Calculated properties

SevenNet-l3i5 (machine-learned potential) run on tetragonal Sc2AlN3 (I4/mmm, no. 139) finished: bulk modulus = 215 GPa
MACE-MPA-0 (machine-learned potential) run on monoclinic ZrGeO4 (P2/c, no. 13) finished: bulk modulus = 158 GPa; vs experiment: ZrGeO4 (I41/a): bulk modulus = 238 GPa (high-pressure angle-dispersive powder X-ray diffraction)
PBE+D3(BJ) run on trigonal PtSeTe (P3m1, no. 156) finished: bulk modulus = 76 GPa
PET-MAD-S 1.6 (machine-learned potential) run on orthorhombic Hg3SeTe2 (Imm2, no. 44), on the lattice of Cd3SeTe2 finished: bulk modulus = 44 GPa
MACE-MPA-0 (machine-learned potential) run on AgNiCu2 (R-3m) finished: bulk modulus = 123 GPa
PET-OMat-S (machine-learned potential) run on LiIrGa2 (Fm-3m) finished: bulk modulus = 124 GPa
MACE-MPA-0+D3(BJ) (machine-learned potential) run on rhombohedral BiSb3SeTe5 (R3m, no. 160) finished: bulk modulus = 37 GPa
MACE-MPA-0 (machine-learned potential) run on orthorhombic FeIrPdNi (Pmmm, no. 47) finished: bulk modulus = 210 GPa
GGA-PBE run on tetragonal NbP (I4_1md, no. 109) finished: bulk modulus = 189 GPa; vs experiment: bulk modulus = 207 GPa (synchrotron XRD in a diamond anvil cell)
PET-OMAD-S (machine-learned potential) run on hexagonal KAg4In6 (P-6m2, no. 187) finished: bulk modulus = 52 GPa
PET-OMAD-S (machine-learned potential) run on monoclinic In4AlPAs4 (Cm, no. 8) finished: bulk modulus = 58 GPa
PET-MAD-S 1.6 (machine-learned potential) run on orthorhombic InBPSb (Pmm2, no. 25) finished: bulk modulus = 67 GPa
GGA-PBEsol run on InSb finished: bulk modulus = 42 GPa; vs experiment: bulk modulus = 46.6 GPa (293 K)
DFT-LDA run on CdHgSSe (R3m) finished: bulk modulus = 62 GPa
MACE-MPA-0 (machine-learned potential) run on hexagonal MoRe6Co (P-6m2, no. 187) finished: bulk modulus = 310 GPa
GGA-PBEsol run on MgCu2-type SrAl2 finished: bulk modulus = 52 GPa